First-principles data

crystal, symmetry, case, theory, remark, result, measured
GaAgMg2Se4(100) slab, #121, 14.9 Å film, hybrid DFT (HSE06), -, calculated smallest valence-to-conduction band gap at the same k-point 1.959 eV, -
BSe (boron monoselenide), #166, "2D sheet, 4 layers", mTASK, -, calculated smallest valence-to-conduction band gap at the same k-point 3.915 eV, -
Ca2PbI6, P-31m, -, r2SCAN+D3(BJ), -, calculated smallest valence-to-conduction band gap at the same k-point 3.710 eV, -
Hf2Zr3Se7Te3, Cm, "sheet, 2 layers", HSE06+D3(BJ), -, calculated smallest valence-to-conduction band gap at the same k-point 0.409 eV, -
KSnF3 (potassium trifluorostannate(II)), #148, "(10-11) surface plane, 10.7 Å film", hybrid DFT (HSE06), -, calculated smallest valence-to-conduction band gap at the same k-point 4.756 eV, -
RbKZn2P2, P-3m1, "(11-20) surface, 10.1 Å film", PBEsol+D3, -, calculated smallest valence-to-conduction band gap at the same k-point 1.191 eV, -
MgSn2O3, Pmm2, -, HISS+SOC, -, calculated smallest valence-to-conduction band gap at the same k-point 2.475 eV, -
ZnMg3O4(100) slab, #129, 7.5 Å film, HISS, -, calculated smallest valence-to-conduction band gap at the same k-point 3.205 eV, -
ZrLaSbO6(11-20) slab, #149, 5.4 Å film, DFT (r2SCAN), -, calculated smallest valence-to-conduction band gap at the same k-point 3.135 eV, -
In4GaAs5, R3m, -, hybrid DFT (HSE06), -, calculated smallest valence-to-conduction band gap at the same k-point 0.335 eV, "In0.8Ga0.2As (alloy, zinc blende, F-43m): band gap 0.55 eV (film, 77 K, photoluminescence)"
ScCsGeBr6(11-20) slab, #149, 10.5 Å film, DFT (r2SCAN), -, calculated smallest valence-to-conduction band gap at the same k-point 3.030 eV, -
BeCdSe2, Pna21, -, DFT (LDA), -, calculated smallest valence-to-conduction band gap at the same k-point 1.691 eV, -
Cs2AsF5(100) slab, #107, 9.9 Å film, DFT (r2SCAN), -, calculated smallest valence-to-conduction band gap at the same k-point 5.170 eV, -
GaAuBrI3, #1, -, rev-vdW-DF2, -, calculated smallest valence-to-conduction band gap at the same k-point 1.848 eV, -
ZnCd2S2Te, #8, -, DFT (PBEsol), -, calculated smallest valence-to-conduction band gap at the same k-point 0.495 eV, -
SnZnCu2SeTe3(010) slab, #8, 12.7 Å film, r2SCAN+D3(BJ)-ATM, -, calculated smallest valence-to-conduction band gap at the same k-point 0.663 eV, -
Ga2Te5, C2/m, "sheet, 1 layer", HSE06+D3, -, calculated smallest valence-to-conduction band gap at the same k-point 1.650 eV, "Ga2Te5 (I4/m): smallest direct gap 1.36 eV (film, optical absorption corrected for scattering)"
MgHfAs2, R-3m, "(11-20) surface, 7.6 Å film", hybrid DFT (HSE06), -, calculated smallest valence-to-conduction band gap at the same k-point 0.803 eV, -
BiNiLa(110) slab, #216, 11.7 Å film, HSEsol, -, calculated smallest valence-to-conduction band gap at the same k-point 0.422 eV, -
GaTl2LiF6(11-20) slab, #164, 8.8 Å film, HSEsol, -, calculated smallest valence-to-conduction band gap at the same k-point 6.067 eV, -
YSiTe3, #162, "2D sheet, 1 layer", HISS, -, calculated smallest valence-to-conduction band gap at the same k-point 2.136 eV; orientationally averaged effective hole mass (harmonic average) 0.249 m_e, -
IrYCa, -, "(110)-oriented slab, about 7 Å thick", vdW-DF2, doubtful: the gap is so narrow that the bands may be crossed or inverted, calculated smallest valence-to-conduction band gap at the same k-point 0.116 eV, -
YKTe2, #166, -, DFT (PBEsol), -, calculated smallest valence-to-conduction band gap at the same k-point 2.098 eV, -
GaIn7Se8, #8, "2D sheet, 2 layers", HSE06+D3(BJ), -, calculated smallest valence-to-conduction band gap at the same k-point 1.875 eV; orientationally averaged effective hole mass (harmonic average) 3.049 m_e, -